Computed values

Calculations on a neutral vacancy on the Ni sublattice in trigonal Ni2CoTi2Si4 (space group P-3m1) (36-atom cell, μi = μi(pure element)) with r2SCAN-L (remark: doubtful: it includes the strain energy of another functional's geometry) yield an energy of formation of 1.97 eV.

Calculations on triclinic CuMg7Si4 (space group P-1) (pair in the close arrangement) with r2SCAN yield a d_min(Cu–Cu) of 2.736 angstrom.

With r2SCAN+rVV10, we obtain for orthorhombic MoNiO4 (space group Cmcm) a highest spin magnetic moment among all atomic sites of 1.691 μ_B. When MoNiO4 (C2/m) is measured, the ordered moment is 1.62 μB (for Ni, 1.5 K, neutron powder diffraction).

With HSE12, we obtain for a (010) slab of monoclinic Zn6Cu2Mn (space group C2/m) (5.7 Å thick) (remark: not the ground state) a net magnetization of 0.48 Bohr magnetons per atom.

Calculations on Co7Al12 (space group P-1) with r2SCAN yield a unit-cell parameter a of 4.671 angstrom, a lattice parameter b of 6.290 angstrom and a lattice constant c of 8.640 angstrom.

Calculations on tetragonal CuNi2Co (space group I4/mmm) with r2SCAN yield a cell volume per atom of 10.9 Å^3/atom.

Calculations on a (110) slab of tetragonal NbTiCN (space group I4_1md) (6.1 Å thick) with r2SCAN+SOC yield a WF of 3.63 eV.

Calculations on a (110) slab of orthorhombic NbK3Se2Te2 (space group Fmm2) (20.2 Å thick) with HSE06 yield a calculated minimum direct band gap of 2.074 eV.

With PBEsol, we obtain for Si substituting for Al in Zn7Al (space group Fm-3m) (1 in 4) a density of states within about 0.4 eV of the Fermi energy of 0.308 states/eV per atom.

Calculations on a Mo-on-Sc substitution (site 1 of 3) in monoclinic HfSc5N6 (space group C2/m) (1 of 15 replaced) with HISS yield a density of states within about 0.4 eV of the Fermi energy of 0.103 states/eV per atom.

With HSE06, we obtain for a neutral vacancy on the Ga sublattice (next to 4 Au and 8 Rh) in tetragonal Ga2AuRh4Fe (space group P4/mmm) (32 atoms/cell) (remark: doubtful) a M_tot per cell of 22.53 μ_B.

Calculations on the (001) surface of Co2Pt (space group I41/amd) (21.9 Å film) with PBEsol yield a density of states within about 0.2 eV of the Fermi energy of 1.201 states/eV per atom, a spin polarization around the Fermi energy of -66.27 % and a highest spin magnetic moment among all atomic sites of 1.968 μ_B.